First-principles data

When Ta5Se4 (space group I4/m, #87) is calculated with TM, the density of states within about 0.2 eV of the Fermi level is 0.499 states/eV per atom.

We ran DFT-r2SCAN on BaLuCuFeO5 (space group P4mm, #99) (remark: not the ground state) and found that its density of states within about 0.2 eV of the Fermi level is 0.111 states/eV per atom, its spin polarisation near the Fermi level is 32.27 % and its largest spin moment on one atom is 3.992 μB.

When Ni3AgCu2 (space group P3m1, #156) is calculated with DFT-PBEsol, the density of states within about 0.2 eV of the Fermi level is 1.041 states/eV per atom, the spin polarisation near the Fermi level is -55.71 % and the largest spin moment on one atom is 0.515 μB.

When Ba2AlBi5 (space group I4mm) is calculated with BLYP, the density of states within about 0.2 eV of the Fermi level is 0.615 states/eV per atom.

We ran DFT-PBEsol on GdNi2P2 (space group I4/mmm) and found that its density of states within about 0.2 eV of the Fermi level is 0.339 states/eV per atom, its spin polarisation near the Fermi level is -2.49 % and its largest spin moment on one atom is 6.750 μB.

When BaVCoP2 (space group I-4m2, #119) is calculated with DFT-PBEsol, the density of states within about 0.2 eV of the Fermi level is 0.878 states/eV per atom, the spin polarisation near the Fermi level is 31.75 % and the largest spin moment on one atom is 0.403 μB.

We ran DFT-PBEsol on ZrFe2B4 (space group Immm) and found that its density of states within about 0.2 eV of the Fermi level is 0.642 states/eV per atom, its spin polarisation near the Fermi level is -61.08 % and its largest spin moment on one atom is 1.189 μB.

When Fe3Ni2 (space group P4/mmm, #123) ([100] axis strained by +1.6%, remaining dimensions unchanged) is calculated with DFT-r2SCAN, the density of states within about 0.2 eV of the Fermi level is 0.671 states/eV per atom, the spin polarisation near the Fermi level is -60.90 %, the largest spin moment on one atom is 2.973 μB, the energy relative to the unstrained cell is 3.044 meV/atom and the uniaxial stress, positive in tension is 4.889 GPa. As measured, unstrained Fe0.6Ni0.4 (alloy, Fm-3m) has an ordered moment of 2.44 μB (polycrystal, for Fe, 298 K, disordered, neutron scattering).

When Ta4InSnC2 (space group P-6m2, #187) is calculated with GAM, the density of states within about 0.2 eV of the Fermi level is 0.450 states/eV per atom.

When TiMn2S6 (space group C2/m, #12) (under 4 GPa pressure) is calculated with DFT (LDA), the density of states within about 0.2 eV of the Fermi level is 0.431 states/eV per atom, the spin polarisation near the Fermi level is -28.15 % and the largest spin moment on one atom is 2.466 μB.

When TaTiRu2 (space group Pmma, #51) (+0.5% (010) biaxial strain) is calculated with DFT-PBEsol, the density of states within about 0.2 eV of the Fermi level is 0.605 states/eV per atom, the energy relative to the unstrained cell is 0.778 meV/atom and the mean in-plane stress, positive in tension is 1.947 GPa.

We ran MS0 on NiAg2CuO4 (space group P2/m) (+1% biaxial strain in the (001) plane) and found that its density of states within about 0.2 eV of the Fermi level is 0.261 states/eV per atom, its spin polarisation near the Fermi level is 5.76 % and its largest spin moment on one atom is 0.941 μB.

When CrFe2Rh (space group I4/mmm, #139) is calculated with TASK, the density of states within about 0.2 eV of the Fermi level is 1.338 states/eV per atom, the mean Fermi velocity is 2.803 10⁵ m/s, the spin polarisation near the Fermi level is 17.60 % and the largest spin moment on one atom is 3.008 μB.

When B2 CoGa (+0.75% (111) biaxial strain) is calculated with DFT-PBEsol, the density of states within about 0.2 eV of the Fermi level is 0.709 states/eV per atom, the mean Fermi velocity is 2.610 10⁵ m/s, the energy relative to the unstrained cell is 1.129 meV/atom and the mean in-plane stress, positive in tension is 2.951 GPa.

When LaPt2Ga2 (space group P4/nmm, #129) is calculated with DFT-r2SCAN, the density of states within about 0.2 eV of the Fermi level is 0.684 states/eV per atom.

When Ta (space group Fm-3m, #225) is calculated with DFT (LDA), the density of states within about 0.2 eV of the Fermi level is 1.207 states/eV per atom and the mean Fermi velocity is 5.833 10⁵ m/s.

When Ru2AgCu5 (space group P3m1, #156) ([0001] axis strained uniaxially by +3%) is calculated with vdW-DF-cx, the density of states within about 0.2 eV of the Fermi level is 0.799 states/eV per atom.

When MgScIr4 (space group F-43m, #216) ([111] axis strained uniaxially by +1%) is calculated with LDA (VWN), the density of states within about 0.2 eV of the Fermi level is 0.906 states/eV per atom.

We ran DFT-r2SCAN on ordered SrCoGe0.5Si0.5 (space group P4mm, #99) and found that its density of states within about 0.2 eV of the Fermi level is 0.529 states/eV per atom.

When Ir3Pt4Cu (space group P4/mmm, #123) (in the unit cell of Co3Pt4Cu) is calculated with HSE03, the density of states within about 0.2 eV of the Fermi level is 0.879 states/eV per atom.

When RuNi4Al5 (space group P3m1, #156) (under 2 GPa pressure) is calculated with AM05, the density of states within about 0.2 eV of the Fermi level is 0.668 states/eV per atom.

When Gd3Te2F4 (space group I4/mmm) is calculated with DFT-r2SCAN (remark: doubtful: the run may have ended in a false, metastable or unconverged electronic or spin state), the density of states within about 0.2 eV of the Fermi level is 1.630 states/eV per atom, the spin polarisation near the Fermi level is -86.14 % and the largest spin moment on one atom is 6.924 μB.

We ran N12 on TaW4Cr4 (space group I4/mmm, #139) and found that its density of states within about 0.2 eV of the Fermi level is 0.579 states/eV per atom.

When Ti3MoAl2 (space group P4/mmm) (at 6 GPa) is calculated with DFT-r2SCAN, the density of states within about 0.2 eV of the Fermi level is 0.605 states/eV per atom.

When CeBiTe (space group P4/nmm, #129) is calculated with PBEsol+U+SOC, the density of states within about 0.2 eV of the Fermi level is 2.846 states/eV per atom, the largest spin moment on one atom is 0.614 μB and the largest orbital moment on one atom, in size is 1.096 μB.

We ran DFT-HSE06 on ordered Ge0.5Si3.5C (space group Imm2, #44) ([010], [001] shear strain component = +2.25%) and found that its density of states within about 0.2 eV of the Fermi level is 0.043 states/eV per atom, its energy relative to the unstrained cell is 2.758 meV/atom and its shear stress is 2.506 GPa.

When Mo2TaS6 (space group C2/m, #12) is calculated with r2SCAN+rVV10, the density of states within about 0.2 eV of the Fermi level is 0.169 states/eV per atom.

When Ca2PdAu3In2 (space group P3m1, #156) is calculated with DFT-PBEsol, the density of states within about 0.2 eV of the Fermi level is 0.473 states/eV per atom.

We ran BEEF-vdW on AlB2-type CrB2 and found that its density of states within about 0.2 eV of the Fermi level is 0.710 states/eV per atom, its mean Fermi velocity is 2.995 10⁵ m/s, its spin polarisation near the Fermi level is 43.03 % and its largest spin moment on one atom is 1.315 μB. Measurements on it find an ordered moment of 0.5 μB (hexagonal C32 (AlB2-type), single crystal, for Cr, neutron scattering).

When CoNi3Ge2 (space group P4mm, #99) is calculated with r2SCAN-L, the density of states within about 0.2 eV of the Fermi level is 0.700 states/eV per atom.

We ran rSCAN on Ca2Ir3Si (space group R-3m, #166) and found that its density of states within about 0.2 eV of the Fermi level is 0.563 states/eV per atom.

When Sr2Ni3ZnGe4 (space group P-4m2) is calculated with DFT-HSE06, the density of states within about 0.2 eV of the Fermi level is 0.325 states/eV per atom.